Computed values

matlockite-type BaFI, +1.6% uniaxial deformation along [100], cell otherwise fixed
functional: CHGNet 0.3.0 (machine-learned potential)
energy relative to the unstrained cell: 0.975 meV/atom
uniaxial stress, positive in tension: 0.619 GPa

Ge2Ga2Te5 (P-3m1)
functional: RPBE
remark: doubtful
density of states within about 0.2 eV of the Fermi level: 0.346 states/eV per atom

tellurium-I, (0001)-plane biaxial strain: -1.6%
functional: PBE+D3(BJ)
calculated band gap: 0.00 eV
experimental value: unstrained Te (hexagonal, P3121): band gap 0.33 eV

ferrous oxide (P4$_2$/mmc, #131)
functional: GGA-PBEsol
remark: not the ground state
net moment: 1.02 μB per atom

IrNi$_3$Ge$_2$Si$_2$ (Pm, #6), +3% biaxial strain in (001), no Poisson relaxation
functional: revPBE
density of states within about 0.2 eV of the Fermi level: 0.329 states/eV per atom
energy relative to the unstrained cell: 24.80 meV/atom
mean in-plane stress, positive in tension: 9.003 GPa

Zr2Fe3Ni (P63/mmc)
functional: GGA-PBE
volume: 14.2 Å³ per atom

Ge$_2$Si$_3$ (Imm2, #44)
functional: GFN1-xTB (tight binding)
volume: 22.9 Å³ per atom

ScNbC$_2$ (R$\bar{3}$m, #166), (0001)-plane biaxial strain: -0.5%
functional: vdW-DF-C09
remark: doubtful: it includes the strain energy of another functional's geometry
energy relative to the unstrained cell: -1.470 meV/atom

YNbSi2 (Pmc21)
functional: PET-OMAD-S (machine-learned potential)
lowest optical phonon at the zone centre (negative if imaginary): 125.0 cm⁻¹

SnGeBi$_4$Se$_8$, ultrathin sheet, ε$_{biax}$ = +1% in plane
functional: GGA-PBE
energy relative to the unstrained cell: 1.291 meV/atom
mean in-plane stress, positive in tension: 1.026 N/m

BaBiO$_2$Cl (Cmcm, #63), (001)-plane biaxial strain: -1%
functional: PBE+D4
calculated smallest direct gap: 3.408 eV
experimental value: unstrained BaBiO2Cl (Cmcm): band gap 3.71 eV (powder, UV-vis diffuse reflectance)

Pb$_2$BiNbO$_6$ (Amm2, #38), (010)-plane biaxial strain: -2%
functional: r²SCAN
mean electron mass: 0.61 electron masses